[HSE06] Ca1 H6 Re1 Sc1 (F-43m): calculated least direct gap = 2.76 eV
[HSE06] K2 Pt1 Te2 (Immm): calculated least direct gap = 2.20 eV
[r2SCAN] Na1 O6 Te1 U1 (C2/m): density = 4.99 g/cm³, energy above competing phases = 132 meV/atom, cohesive energy = 5.03 eV/atom
[r2SCAN] N1 Pd2 Sr2 (Pmmm): volume = 21.6 Å³/atom
[r²SCAN+rVV10] Pt2 S3 Se1 (P63mc): volume = 20.0 Å³/atom
[r²SCAN+rVV10] SrCaAl4As4 (P-3m1): net magnetic moment = 0.00 μB/atom
[DD-RSH-CAM with spin-orbit coupling] Ba1 Hg1 S2 (Pmc21): calculated excess of the least direct gap over the band gap by DD-RSH-CAM = 0.07 eV
[r2SCAN] Ag2 Al1 Mg2 (I4mm): net magnetic moment = 0.00 μB/atom
[r²SCAN+rVV10] Rb1 S8 W4 (P-6m2): formation energy = -0.91 eV/atom
[r²SCAN+rVV10] Br5 Ca2 Sb1 Sr2 (Immm): net magnetic moment = 0.00 μB/atom
[Boltzmann equation in PET-MAD, on a structure that the potential relaxed and DFT didn't] Ca1 S4 Sc2 (C2/m), temperature: 300: mean lattice thermal conductivity at 300 K by the Boltzmann equation in a learned potential = 6.18 W/(m K), lattice thermal conductivity in its best direction at 300 K by the Boltzmann equation in a learned potential = 8.32 W/(m K), lattice thermal conductivity in its worst direction at 300 K by the Boltzmann equation in a learned potential = 4.13 W/(m K), ratio of the best direction's lattice thermal conductivity to the worst's at 300 K by the Boltzmann equation in a learned potential = 2.02, mean lattice thermal conductivity with one isotope of each element at 300 K by the Boltzmann equation in a learned potential = 6.23 W/(m K), mean width of the phonons, as a share of their frequency, at 300 K by the Boltzmann equation in a learned potential = 1.3 %
[r2SCAN] germanium disulfide (Pbam), gap: HSE06, wavelength: 589, thickness: 500: calculated Kane energy of the transition across the least direct gap = 0.00 eV
[r²SCAN+rVV10] Be1 Ca2 I6 (Cm): formation energy = -1.36 eV/atom
[r2SCAN] Cd1 Cu2 Zr1 (Fm-3m), (210) facet: surface energy = 1.85 J/m2
[r2SCAN] LiMgPt (F-43m): formation energy = -0.43 eV/atom
[r2SCAN] titanyl sulfate (Cc): volume = 12.1 Å³/atom; vs experiment: TiO(SO4) (Pnma): volume = 12.95 Å³/atom (298 K, diffraction)
[r²SCAN+rVV10] Hf5 Te4 (I4/m): volume = 23.8 Å³/atom
[r2SCAN] Cs2SrH2F2 (I4/mmm): density = 3.69 g/cm³, energy above competing phases = 20 meV/atom, cohesive energy = 3.32 eV/atom
[r²SCAN+D4] Cl1 Lu1 Se1 (Pmmn): density = 5.84 g/cm³, energy above competing phases = 8 meV/atom
[r2SCAN] Na2 O6 Te1 Th1 (R-3): net magnetic moment = 0.00 μB/atom
[r²SCAN+rVV10] Hf1 Pb5 Ta1 Te1 (Pmmn): density = 11.14 g/cm³, energy above competing phases = 39 meV/atom, cohesive energy = 4.30 eV/atom, states at Fermi level = 0.46 per eV per atom
[PBEsol, at 300 K with vibrations] Ru1 Si3 Zr1 (I4mm): volume at 300 K with vibrations by PBEsol = 15.90 Å³ per atom
[r2SCAN] Li4 Mg1 Sb2 (P3m1): formation energy = -0.68 eV/atom
[r²SCAN+rVV10] LaNiSnH2 (P63/mmc): highest plasma frequency = 4.79 eV, ratio of the highest to the middle plasma frequency = 1.5
[HSE06] potassium niobate (R3): calculated band gap = 4.79 eV
[HSE06] H1 K2 Nb1 O4 (Cm): calculated least direct gap = 4.15 eV
[PBEsol] Ir2 Mg1 Si1 (Fm-3m): formation energy = -0.55 eV/atom
[r2SCAN] As1 Ca1 Sn1 (P4/nmm): density = 4.77 g/cm³, energy above competing phases = -3 meV/atom, cohesive energy = 3.60 eV/atom, states at Fermi level = 0.24 per eV per atom
[r2SCAN] Mg4 Sc1 (R-3m): density = 2.07 g/cm³, energy above competing phases = 36 meV/atom, cohesive energy = 2.16 eV/atom, states at Fermi level = 0.61 per eV per atom
[r2SCAN] lithium hydride (P63/mmc), temperature: 600, doping: 20: complexity factor with 10²⁰ electrons per cm³ at 600 K = 3.4, ratio of the best axis's peak power factor with electrons at 600 K to the worst axis's at that doping = 1.7, complexity factor with 10²⁰ holes per cm³ at 600 K = 5.4, ratio of the best axis's peak power factor with holes at 600 K to the worst axis's at that doping = 2.0
[PBEsol] Pb1 Pt1 Se1 (P3121): volume = 22.8 Å³/atom
[r2SCAN] In2Se3 (P31m): formation energy = -0.62 eV/atom; vs experiment: In2Se3 (hexagonal): formation enthalpy = -326 kJ/mol